formula  space group  system  measured  functional  remark  result
Sr4Co3F14  P-62m  -  -  PBE+U  -  energy of formation -3.4 eV per atom
Hf2SrBaO6  P4/mmm  biaxial ε∥ = -0.8%, (001) plane  -  PBE  -  lattice constant a 4.151 Å; lattice constant c 8.401 Å; density 7.776 g/cm³; mean distance to the nearest neighbour 2.250 Å; shortest distance from O to its first shell of neighbours 2.072 Å; longest distance from O to its first shell of neighbours 2.128 Å
Al2Cu  P4/mmm  -  Al2Cu (I4/mcm): volume = 14.96 Å³/atom (diffraction)  PBE  -  volume 16 Å³ per atom
R8 Si  R$\bar{3}$, #148  -  -  Stillinger-Weber (force field)  -  lowest optical phonon at the zone centre (negative if imaginary) 122.1 cm⁻¹
Ti$_4$Nb$_2$CN$_5$  P$\bar{3}$m1, #164  on the lattice of Hf4Nb2CN5  -  r2SCAN  -  density of states within about 0.4 eV of the Fermi level 0.401 states/eV per atom
InGaS$_2$  -  two-dimensional (2D) nanosheet, -1% biaxial strain in its plane  -  PBEsol  doubtful  ionization potential 6.6 eV
HgAsNI$_2$  Amm2, #38  -  -  rev-vdW-DF2  -  volume 32 Å³ per atom
Hf2VCN2  P-3m1  -  -  SevenNet-0 (machine-learned potential)  without LO-TO splitting  top optical phonon 553 cm⁻¹
InGaP$_2$  Cm, #8  -  InGaP2 (alloy, F-43m): electron mass = 0.092 m_e (film, optically detected cyclotron resonance)  PBE  -  mean electron mass 0.07 electron masses
MgInAlO$_4$  R3m, #160  -  -  PBE  -  mean electron mass 0.31 electron masses
RuCoNi  I4mm, #107  -  -  PBE  doubtful  net moment 0.4 μB per atom
Ca$_2$ZrSnO$_6$  P4/mmm, #123  -  -  AM05  -  mean electron mass 0.33 electron masses
elpasolite Cs$_2$AgSbCl$_6$  -  +2% biaxial strain in the (110) plane  -  PBEsol  -  static permittivity 14
BrF$_3$  Cmc2$_1$, #36  -  -  HSE06@PBE  -  theoretical smallest direct gap 3.948 eV
AuCuSn$_2$  P$\bar{3}$m1, #164  -  -  PBEsol  -  density of states within about 0.2 eV of the Fermi level 0.320 states/eV per atom; mean Fermi velocity 11.59 10⁵ m/s
MgCuGaAl$_3$O$_8$  R3m, #160  -  -  MACE-MPA-0 (machine-learned potential)  -  lowest optical phonon at the zone centre (negative if imaginary) 149.2 cm⁻¹
Mo$_2$Ti$_2$CN$_3$  R3m, #160  on the lattice of Zr2Ti2CN3  -  r2SCAN  -  theoretical band gap 0.0 eV
CoFe  R$\bar{3}$m, #166  -  CoFe (Pm-3m): ordered moment = 2.8 μB (for Fe, ordered alloy, approximate, neutron diffraction and magnetization)  PBE  -  density of states within about 0.2 eV of the Fermi level 1.090 states/eV per atom; mean Fermi velocity 2.888 10⁵ m/s; spin polarisation near the Fermi level -63.95 %; largest spin moment on one atom 2.488 μB; energy relative to the Cmmm structure 72.25 meV/atom
SnGe2Se3  Cm  -  -  PBE  -  theoretical band gap 0.2 eV
K$_5$Sr$_2$Sb$_3$  I4/mmm, #139  -  -  PBE0  -  theoretical band gap 1.7 eV
ZrPtS$_4$  C2/m, #12  +1.6% uniaxial strain along [001]  -  LDA  -  theoretical band gap 0.2 eV
CaPdF$_6$  R$\bar{3}$, #148  -2% biaxial strain in the (0001) plane  -  HSE06@PBE  -  theoretical band gap 4.5 eV
MoW$_3$S$_8$  Imm2, #44  +0.8% biaxial strain in the (001) plane  -  GFN1-xTB (tight binding)  -  mean electron mass 0.80 electron masses
Al3V3N8  Pm  +0.5% biaxial strain in the (100) plane  -  PBEsol  -  longest distance from V to its first shell of neighbours 2.141 Å; strain normal to the (100) plane -0.418 %